Calculated properties

V2MoRu (space group Fm-3m); r2SCAN (remark: doubtful); ⟨v_F⟩: 2.795 10⁵ m/s
Mg2ZnCo2O5 (space group Imm2); PBEsol+U; highest spin magnetic moment among all atomic sites: 2.511 Bohr magnetons
WMo₃Te₈ (space group Imm2); rVV10; hole effective mass (harmonic mean over directions): 1.446 m0; polycrystalline shear modulus in the Voigt-Reuss-Hill approximation: 27.06 GPa; aggregate Young's modulus Y (VRH): 66.29 GPa; Poisson's ratio (Hill): 0.225
CaPt₃P (space group I4mm); r2SCAN; formation enthalpy: -0.95 eV per atom
Pb₂HfTiO₆ (space group Imm2); HISS+SOC; calculated direct band gap: 3.799 eV; hole effective mass (harmonic mean over directions): 1.156 m0; polycrystalline shear modulus in the Voigt-Reuss-Hill approximation: 59.75 GPa; aggregate Young's modulus Y (VRH): 155.4 GPa; Poisson's ratio (Hill): 0.301; polycrystalline longitudinal sound velocity: 4.881 km/s
Fr2CuBr5 (space group P4/mmm); HSE06 (remark: doubtful: it relaxed to a cell whose proportions differ from the given one's by over 8%); C33: 18.34 GPa; C44: 2.95 GPa; Poisson's ratio (Hill): 0.299; polycrystalline longitudinal sound velocity: 1.743 km/s; polycrystalline transverse sound velocity: 0.933 km/s; Debye temperature Θ_D from the average sound velocity: 89.93 K
YAgSe₂ (space group P3̄m1); PET-OMat-S+D3(BJ) (machine-learned potential); C44: 13.73 GPa; Poisson's ratio (Hill): 0.357; polycrystalline longitudinal sound velocity: 3.876 km/s; polycrystalline transverse sound velocity: 1.827 km/s; Debye temperature Θ_D from the average sound velocity: 214.7 K
Cr₂Ta₂C₃ (space group C2/m), +3% biaxial strain in (010), no Poisson relaxation; r²SCAN+rVV10; D(E) averaged from about 0.2 eV below to about 0.2 eV above E_F: 0.475 states/eV per atom; strain energy: 37.32 meV/atom; average in-plane normal stress (+ tensile, − compressive): 17.12 GPa
Cu₂Te₂S (space group C2/m), under biaxial strain of -1.5% in the (001) plane; HSE06; atomic volume: 22.7 Å³/atom
Ag₂NaNbSe₄ (space group I4̄2m), lattice fixed to that of K₂NaNbSe₄; HISS; calculated direct band gap: 1.865 eV
Zn₂GaPN₄ (space group I4̄), under biaxial strain of +2% in the (001) plane; HSE06; lattice parameter a: 4.568 angstrom; c-axis length: 8.280 angstrom; density ρ: 5.525 g/cm3; average nearest-neighbor distance ⟨d_NN⟩: 1.795 angstrom; minimum distance from Ga to its nearest neighbors: 1.937 angstrom; longest Ga bond length in the first coordination shell: 1.937 angstrom
NbZr₅C₆ (space group P3̄m1); r²SCAN+SOC; atomic volume: 12.7 Å³/atom
ZnCd₃C₄N₈ (space group R3̄m); PBEsol; electron band mass: 0.73 m0
PtSeTe (space group P-3m1), -2.25% uniaxial strain along [1-100], other dimensions held; HSE06+D3(BJ); lowest optical phonon frequency at Γ (imaginary shown as negative): 52.61 cm-1
Ca₂Zn₃SSe₄ (space group R3m); PBEsol; formation enthalpy: -1.03 eV per atom
SrHfO₃ (space group R3c), lattice fixed to that of SrTiO₃; PBEsol (remark: without LO-TO splitting); ω_max(Γ): 964 cm-1
In₂GaP₃ (space group P3m1); r2SCAN (remark: without LO-TO splitting); ω_max(Γ): 363 cm-1
InSnI3 (space group C2/m); PBEsol; formation enthalpy: -0.65 eV per atom
Hf₈Pd (space group I4/mmm), at a pressure of 3 GPa; SevenNet-l3i5 (machine-learned potential) (remark: without LO-TO splitting); ω_max(Γ): 124 cm-1
In3Al2NAs4 (space group R3m); r2SCAN; D(E) averaged from about 0.2 eV below to about 0.2 eV above E_F: 0.076 states/eV per atom
RhSn (space group P213); PET-OMat-S (machine-learned potential); atomic volume: 17.6 Å³/atom; vs experiment: volume = 16.92 Å³/atom (diffraction)
Li₂CdI₄ (space group P4̄2m), under biaxial strain of +1.2% in the (001) plane; SevenNet-0 (machine-learned potential); strain energy: 0.272 meV/atom; average in-plane normal stress (+ tensile, − compressive): 0.100 GPa
TiNi₅Al₄ (space group P4/mmm); vdW-DF3-opt2; atomic volume: 12.1 Å³/atom
KRb₃Li₂Bi₂ (space group Pm); r2SCAN; atomic volume: 40.5 Å³/atom